formula	symmetry	system	method	result	experiment
HfZrO2Se2	Pmm2	at 2 GPa	DFT-PBEsol	a 3.910 angstrom; b 3.920 angstrom; c lattice constant 7.502 angstrom; calculated density 6.638 g/cc; mean nearest-neighbor separation 2.207 angstrom; smallest first-neighbour distance of hafnium 1.965 angstrom	-
SrPd₂In	Pmma	(001) plane strained biaxially by +1%	DFT (r2SCAN)	a 5.716 angstrom; b 4.513 angstrom; c lattice constant 7.164 angstrom; calculated density 7.463 g/cc; mean nearest-neighbor separation 2.799 angstrom; smallest first-neighbour distance of palladium 2.683 angstrom	-
Li2MnCl4	I-42m	+0.8% biaxial strain in the (001) plane	DFT-PBEsol	a 5.583 angstrom; c lattice constant 10.56 angstrom; calculated density 2.125 g/cc; mean nearest-neighbor separation 2.340 angstrom; smallest first-neighbour distance of lithium 2.366 angstrom; distance from Li to its farthest first-shell neighbor 2.366 angstrom	-
VNiSi	Pnma	-	DFT (r2SCAN)	a 5.972 angstrom; b 3.489 angstrom; c lattice constant 6.886 angstrom; calculated density 6.375 g/cc; mean nearest-neighbor separation 2.330 angstrom; shortest interatomic distance involving Ni 2.243 angstrom	a = 5.956 Å (powder, Guinier X-ray diffraction, on the paper's own axes)